DFT results

Crystal & Space group & System & Method & Remark & Result & observed \\
\hline
PbGeO$_4$ & #109 & - & PBEsol & - & V/N 11.8 Å3/atom & - \\
ScSb$_3$Se$_2$Te$_4$ & #6 & - & optB88-vdW & doubtful: it includes the strain energy of another functional's geometry & enthalpy of formation -0.50 eV per atom & - \\
V$_3$NbCo$_4$ & #139 & - & r²SCAN & - & softest optical mode frequency at q = 0 (negative if unstable) 91.50 cm^-1 & - \\
InAuS$_2$ & #31 & - & PET-OMAD-S (machine-learned potential) & - & enthalpy of formation -0.25 eV per atom & - \\
AgCuSb & #129 & - & PBEsol & - & density of states N(E) averaged over approximately E$_F$ ± 0.2 eV 0.350 states/eV per atom; Voigt–Reuss–Hill shear modulus 26.60 GPa; Young's modulus (Voigt–Reuss–Hill average) 73.32 GPa; elastic stiffness c11 124.0 GPa; elastic stiffness c12 75.93 GPa; elastic stiffness c13 90.19 GPa & - \\
HfK$_2$Cl$_2$Br$_4$ & #12 & - & SevenNet-l3i5 (machine-learned potential) & - & V/N 34.1 Å3/atom & - \\
V$_2$Nb$_2$Ta & #63 & - & LDA & doubtful: it includes the strain energy of another functional's geometry & energy of mixing ΔE$_{mix}$ (reference states: Ta$_3$V$_2$ and Nb$_3$V$_2$, both in space group I4/mmm) 4.528 meV atom⁻¹ & - \\
HfNa$_2$Rb$_2$S$_4$ & #21 & - & HISS+SOC & - & V/N 33.5 Å3/atom & - \\
cubic perovskite ZrBaO$_3$ & - & - & PBEsol & - & V/N 14.6 Å3/atom & volume 14.73 Å³/atom (diffraction) \\
Zn$_6$Pd$_3$ZrHf$_2$ & #44 & - & PET-MAD-S 1.6 (machine-learned potential) & - & bulk modulus B$_0$ 128 GPa & - \\
GaIn$_3$NAs$_3$ & #160 & - & r²SCAN & - & softest optical mode frequency at q = 0 (negative if unstable) -81.33 cm^-1 & - \\
Ti$_2$Se$_3$ & #167 & +1% biaxial strain parallel to (0001) & LDA & - & density of states N(E) averaged over approximately E$_F$ ± 0.2 eV 0.768 states/eV per atom; energy difference ΔE with respect to the unstrained lattice 1.512 meV atom⁻¹; ⟨σ$_∥$⟩ (tension positive) 1.308 GPa & - \\
HgK$_2$Rb$_2$P$_2$ & #166 & - & PET-MAD-S 1.6+D3(BJ) (machine-learned potential) & - & bulk modulus B$_0$ 18 GPa & - \\
TiZrSi$_2$ & #38 & - & r2SCAN+SOC & - & density of states N(E) averaged over approximately E$_F$ ± 0.2 eV 0.309 states/eV per atom; avg. Fermi velocity v$_F$ 3.915 10⁵ m/s & - \\
V$_2$TaHf$_3$ & #99 & - & rVV10 & doubtful: it includes the strain energy of another functional's geometry & energy of mixing ΔE$_{mix}$ (reference states: Ta$_2$V and Hf$_2$V, both in space group P4/nmm) 50.28 meV atom⁻¹ & - \\
GeInSbSe & #156 & - & PBEsol+D3(BJ) & doubtful: it relaxed to a cell whose proportions differ from the given one's by over 8% & V/N 26.9 Å3/atom & - \\